Simulation summary

formula; space group; system; theory; calculated energy gap [eV]; expt.
orthorhombic SiS₂; -; -1% strain applied along the [001] axis; LC-ωPBE; 9.15; -
trigonal Hg₅ZnS₄Te₂; P3m1; keeping the Cd₅ZnS₄Te₂ lattice; LDA; 0.00; -
NaBiZr2O6; C2/m; -; HSE06; 4.28; -
tetragonal CdZnGeSe₄; I4̄; -; HSE06; 1.89; -
cubic Fe₇Ge; Fm3̄m; -; r2SCAN; 0.00; -
rhombohedral La₂YNi₉; R3̄m; +1.12% [0001]/[11̄00] shear strain; r2SCAN; 0.00; -
rhombohedral Sc₆WO₁₂; R3̄; +2.4% isotropic strain within the (0001) plane; r²SCAN+rVV10; 3.60; -
trigonal Na₂LiFeH₆; P3̄m1; -; PBEsol+DMFT; 0.76; -
CdHg2S2Se; R3m; -2.25% biaxial strain in the (0001) plane; HSE06; 0.63; -
AlB₃N₂P₂; -; ultrathin sheet; N12-SX; 2.68; -
FeTiAs; P-62m; -; PBEsol; 0.00; -
monoclinic CoTeBr; P2₁/m; -; B3LYP; 1.75; -
trigonal MoSn₄S₈Se₂; P3m1; -; r²SCAN+rVV10; 0.00; -
B8 BaO; -; keeping the RaO lattice; HSE06; 3.75; unstrained BaO (rocksalt, Fm-3m): band gap = 4.0 eV
trigonal Ga₂TeS; P3m1; P3m1 ordered phase, 17% dissimilar pairs; r²SCAN+D3(BJ); 0.41; -
trigonal WV₂S₂Se₄; P3m1; +3% [112̄0]/[11̄00] shear strain; HSE06+D3(BJ); 0.69; -
triclinic C₂₀H₁₇ClN₂O₄; P1; pressure: 4.5 GPa; MVS; 3.34; -
Ti5C3P2; R-3m; -; r2SCAN; 0.00; -
orthorhombic UWB₄; Cmmm; +1% isotropic strain within the (001) plane; PBEsol; 0.00; -
cubic Rh₇Li; Fm3̄m; -; HSE06; 0.00; -
triclinic CoNiAl₁₂; P1̄; -1.2% strain applied along the [001] axis; PBEsol; 0.00; -
NbZrPt2S8; C2/m; -; HSE12; 0.00; -
rhombohedral Pb₃CdTe₄; R3̄m; +2.4% isotropic strain within the (0001) plane; HSE06; 0.96; -
monoclinic Ta₂V₄FeIr; Pm; -; HSE06; 0.00; -
monoclinic C₂H₅Cl; P2₁/c; pressure: 3 GPa; rVV10; 5.21; -
Cs3VO4; Imm2; -; HSE06; 4.99; -
Ba2CoB2O6; R-3m; +3.6% biaxial strain in the (0001) plane; PBEsol; 0.00; -
trigonal Zr₂MoSiC₄; P3m1; -; HSE06; 0.00; -
triclinic CdAuF₅; P1̄; -2.25% equibiaxial strain in (001), other strain components zero; GW (G0W0@HSE06); 6.70; -
tetragonal La₂Co₄InGa₃; P4̄m2; +1% axial strain along [001] at fixed cross-section; PBEsol; 0.00; -
tetragonal Ni₃Au₄; I4/mmm; +2.4% axial strain along [100] at fixed cross-section; r2SCAN; 0.00; -
SnSSe; P63mc; -; GW (G0W0@PBE); 1.38; SnSSe (alloy, P-3m1): band gap = 1.59 eV (nanostructure, diffuse reflectance)